First-principles data

RbAg$_{3}$O$_{2}$ (rubidium silver oxide) in P-3m1 by HSE06@PBE => calculated minimum direct band gap 2.546 eV
Pt2Pd2GeSi3 in Pm, -2% biaxial strain in the (001) plane by DFT (PBEsol) => volume per atom 14.8 Å³/atom
tetragonal KNbO$_{3}$, (001) in-plane biaxial strain of -2.4%, no out-of-plane cell relaxation by HSE06@PBE => calculated minimum direct band gap 4.520 eV
VTi$_{3}$Si$_{8}$ (vanadium titanium silicide) in Pmm2 by DFT (PBEsol) => volume per atom 13.6 Å³/atom
In7 P3 Sb4 in R3m by PET-MAD-S 1.6+D3(BJ) (machine-learned potential) => C$_{44}$ 20.32 GPa, Poisson's ratio (Hill) 0.308, Vickers hardness (empirical model) 3.445 GPa, longitudinal acoustic velocity (polycrystalline average) 3.895 km s⁻¹, transverse sound velocity v$_{t}$ of the polycrystalline aggregate 2.053 km s⁻¹, θ$_{D}$^el 219.2 K
Hf$_{3}$CoNiSi$_{3}$ (hafnium cobalt nickel silicide) in Amm2, biaxially strained by +1.6% in the (001) plane by DFT (PBE) => longest Hf bond length in the first coordination shell 3.508 angstrom, strain perpendicular to the (001) plane -1.841 %
marcasite-type FeP$_{2}$ in Pnnm, biaxially strained by +3% in the (001) plane by DFT (PBEsol) => half-trace of the in-plane stress tensor (compression negative) 14.11 GPa
GdPd$_{3}$ intermetallic in Pm-3m, biaxially strained by +0.8% in the (110) plane by DFT (PBEsol) => average electron speed at the Fermi level 4.696 10⁵ m/s, largest local spin magnetic moment μ$_{spin}$ 6.805 μB, E(ε) − E(0) 1.514 meV atom⁻¹, half-trace of the in-plane stress tensor (compression negative) 1.893 GPa
Fe$_{2}$PtNi$_{9}$ intermetallic in P4/mmm, (100) in-plane biaxial strain of +4.5%, no out-of-plane cell relaxation by DFT (PBEsol) => total magnetic moment per atom 0.96 Bohr magnetons per atom
ReMoSe$_{4}$ (rhenium molybdenum selenide) in P-6m2 by MS2 => calculated band-gap energy 0.00 eV
Ga2Se2Te, sheet by DFT (LDA) (remark: doubtful) => WF 5.13 eV
LaLuO$_{3}$ (lanthanum lutetium oxide) in P3m1, +4.5% [0001]/[1-100] shear strain by DFT (PBE) => mean nearest-neighbour distance 2.268 angstrom, shortest O–neighbor distance in the first coordination shell 2.141 angstrom, longest O bond length in the first coordination shell 3.154 angstrom
C1 N2 Ta3 in Pmm2, -0.8% axial strain in the [100] direction by DFT (PBEsol) => volume per atom 11.4 Å³/atom
Ge2 O6 Si1 Zr1 in Amm2 by r²SCAN+rVV10 => conduction-band effective mass 0.48 m₀
L10 PtFe in P4/mmm, at 3 GPa by DFT (r2SCAN) => total magnetic moment per atom 0.00 Bohr magnetons per atom [lab value: PtFe (P4/mmm) at ambient pressure: net moment 1.7 μB/atom]
As1 Cd2 Cl1 in P3m1, (0001) in-plane biaxial strain of +2%, no out-of-plane cell relaxation by DFT (PBE) => mean nearest-neighbour distance 2.672 angstrom, shortest Cd–neighbor distance in the first coordination shell 2.580 angstrom
lonsdaleite (C) in P6$_{3}$/mmc, pressurized to 4 GPa by DFT (LDA) => volume per atom 5.6 Å³/atom [lab value: C (P63/mmc) at ambient pressure: volume 5.56 Å³/atom (diffraction)]
Fe$_{6}$Co$_{5}$Ni intermetallic in Pmmm, -1.6% axial strain in the [010] direction by DFT (PBE) => calculated band-gap energy 0.00 eV
MgCu$_{2}$CoO$_{4}$ (magnesium copper cobalt oxide) in Pm by DFT (PBEsol) => theoretical density 5.058 g/cc, mean nearest-neighbour distance 1.908 angstrom, length of lattice vector a 5.481 angstrom, unit-cell parameter b 3.214 angstrom, c-axis lattice parameter 10.23 angstrom, ∠(a, c) of the conventional cell 92.76 °
TaNbO$_{5}$ (tantalum niobium oxide) in Pm, biaxially strained by +2% in the (001) plane by DFT (PBEsol) => length of lattice vector a 3.917 angstrom, unit-cell parameter b 3.931 angstrom, c-axis lattice parameter 6.721 angstrom, theoretical density 5.932 g/cc, mean nearest-neighbour distance 1.946 angstrom, shortest O–neighbor distance in the first coordination shell 1.869 angstrom
CoNiSi$_{4}$ (cobalt nickel silicide) in R-3m, -1.5% axial strain in the [0001] direction by DFT (PBEsol) => mean transverse strain ε$_{trans}$ 0.377 %
Mg3 Se1 Te2 in Imm2 by PET-MAD-S 1.6 (machine-learned potential) => volume per atom 31.1 Å³/atom
C1 Si7 in P3m1 by PET-OMat-S (machine-learned potential) => volume per atom 17.8 Å³/atom
C1 K1 P1 Ti2 in P4mm by PET-OMAD-S (machine-learned potential) => volume per atom 21.5 Å³/atom
delta2-MoN, +3% [0001]/[11-20] shear strain by DFT (PBEsol) => mean density of states in a window of roughly ±0.2 eV centred on E$_{F}$ 0.465 states/eV per atom, average electron speed at the Fermi level 6.931 10⁵ m/s, E(ε) − E(0) 8.343 meV atom⁻¹, shear stress 8.980 GPa
ordered Mg$_{0.5}$Cd$_{0.25}$Zn$_{0.25}$Te in P3m1, P3m1-type order, 30% pairs of dissimilar atoms by DFT (PBEsol) => theoretical density 4.745 g/cc, mean nearest-neighbour distance 2.731 angstrom, length of lattice vector a 4.488 angstrom, c-axis lattice parameter 29.56 angstrom
ordered In$_{0.75}$Ga$_{0.25}$N in Cm, (001) in-plane biaxial strain of +2.4%, no out-of-plane cell relaxation by hybrid DFT (HSE06) => calculated band-gap energy 0.66 eV
YReRu$_{2}$Si$_{2}$ (yttrium rhenium ruthenium silicide) in Cmmm by DFT (PBE) => longest Re bond length in the first coordination shell 2.717 angstrom
MnS$_{2}$ (manganese sulfide) in Pnnm, biaxially strained by +4.5% in the (001) plane by DFT (PBE) (remark: doubtful) => mean density of states in a window of roughly ±0.2 eV centred on E$_{F}$ 0.299 states/eV per atom
Br1 Pb2 Sb1 in P3m1, biaxially strained by -0.75% in the (0001) plane by DFT (r2SCAN) => hole eff. mass (directional harmonic avg.) 0.673 m₀, E(ε) − E(0) 0.500 meV atom⁻¹, half-trace of the in-plane stress tensor (compression negative) -0.271 GPa
LuNi2B2C in I4/mmm, +0.75% uniaxial strain along [110] by DFT (PBEsol) => volume per atom 10.3 Å³/atom
ordered WS$_{1.5}$Te$_{0.5}$ in P3m1 by DFT (LDA) (remark: doubtful: it includes the strain energy of another functional's geometry) => formation enthalpy -0.75 eV/atom